Calculated properties

alpha-quartz-type FePO4 (space group P3121), -1.5% (11-20) biaxial strain; SCAN (remark: not the ground state); largest on-site spin moment: 4.108 μ_B; vs experimental value: FePO4 (Pnma): ordered moment 4.15 μB (for Fe, at 2 K, by neutron diffraction, on a powder)
W2CsP2 (space group I4/mmm); DFT (PBE) (remark: doubtful); electronic density of states near the Fermi level (within about 0.2 eV): 0.141 states/eV per atom
BiKO2 (space group R-3m); MACE-MPA-0 (machine-learned potential); Hill-averaged shear modulus G_H: 34.23 GPa; aggregate Young's modulus Y (VRH): 87.73 GPa; elastic modulus C11: 128.0 GPa; elastic modulus C12: 45.39 GPa; elastic modulus C13: 37.99 GPa; elastic modulus C33: 106.8 GPa
CsRbCl2 (space group P4/mmm); DFT (PBE) (remark: doubtful); hole effective mass m_h* harmonically averaged over directions: 1.701 m0
SrC2N2Se2 (space group C2/c), keeping the SrC2N2S2 lattice; DFT (PBEsol); average electron effective mass: 1.33 m0
rock-salt CdO; SCAN; electronic density of states near the Fermi level (within about 0.2 eV): 0.015 states/eV per atom
RuRh (space group R-3m); SevenNet-0 (machine-learned potential); mean atomic volume: 14.0 Å³ per atom
θ-Al2O3 (space group C2/m), +1.12% shear strain between [001] and [010]; rigid-ion Morse (force field); frequency of the lowest Γ-point optical mode (negative values denote imaginary frequencies): 178.9 cm^-1
Sn2Au (space group Fm-3m); SevenNet-0 (machine-learned potential); mean atomic volume: 26.5 Å³ per atom; vs experimental value: Sn2Au (Pbca): volume 23.72 Å³/atom (diffraction)
Al4Sb3As (space group Amm2); PET-OMAD-S (machine-learned potential) (remark: without LO-TO splitting); top zone-centre optical mode: 348 cm^-1
Ti2SnO6 (space group C222), keeping the GeTi2O6 lattice; DFT (PBE); computed energy band gap: 3.65 eV
Ni2CoFe3 (space group C2/m), under uniaxial strain of +2% in the [001] direction, other dimensions fixed; PET-OMat-S (machine-learned potential); energy relative to the unstrained structure: 4.082 meV/atom; σ_uniaxial (tensile > 0): 5.509 GPa
TiZrBa2O6 (space group P4mm), under uniaxial strain of +2% in the [100] direction, other dimensions fixed; DFT-LDA; mean nearest-neighbour (NN) spacing: 2.125 Å; minimum first-shell distance around Ti: 1.798 Å; d_max from Ti to its first coordination shell: 1.972 Å
AlTaHfC (space group P63mc); r2SCAN meta-GGA; electronic density of states near the Fermi level (within about 0.4 eV): 0.287 states/eV per atom
Nb3HfO8 (space group Immm); DFT (PBEsol); electronic density of states near the Fermi level (within about 0.4 eV): 0.533 states/eV per atom
zinc-blende CdS (space group F-43m); r2SCAN meta-GGA; mean atomic volume: 25.5 Å³ per atom; vs experimental value: volume 24.81 Å³/atom (diffraction)
Cu4S2TeSe (space group P-6m2); DFT (PBEsol) (remark: doubtful); unit-cell edge length c: 11.15 Å
FeMn (space group P4/nmm), +0.75% (001) biaxial strain; DFT-LDA; total magnetic moment per atom: 1.44 Bohr magnetons per atom
Hf3Co3Ge2Si (space group P-6); DFT (PBEsol); DOS at the Fermi level: 0.723 states/eV per atom
Mg2MnS3 (space group I-4m2); MACE-MPA-0 (machine-learned potential); mean atomic volume: 22.8 Å³ per atom
AlGa2In3P6 (space group Cm); PBEsol+D3(BJ) (remark: doubtful: it includes the strain energy of another functional's geometry); enthalpy of formation: -0.24 eV per atom
NbSiC2 (space group P3m1), -1.6% biaxial strain in the (0001) plane; DFT (PBE); out-of-plane strain normal to (0001): 1.045 %
Pb3S2Se (space group P-3m1), +1.5% axial strain in the [0001] direction; SevenNet-0 (machine-learned potential) (remark: without LO-TO splitting); top zone-centre optical mode: 220 cm^-1
GeCS4 (space group I-4); WC; hole effective mass m_h* harmonically averaged over directions: 0.466 m0